compound  symmetry  system  functional  result  lab value
rock-salt PbSe  -  -  r2SCAN+D3  lattice constant a 6.140 Å  a = 6.128 Å (powder diffraction file)
B2 YRh  No. 221  -  MS2  lattice constant a 3.409 Å  a = 3.41 Å (CsCl type, 298 K)
K2Au2SnS4  No. 2  on the r2SCAN+rVV10 structure  CAM-B3LYP  calculated bandgap 5.4 eV  band gap 2.75 eV (triclinic)
MnGeAs2  No. 122  -  revPBE  spin magnetic moment of Mn 3.84 Bohr magnetons  -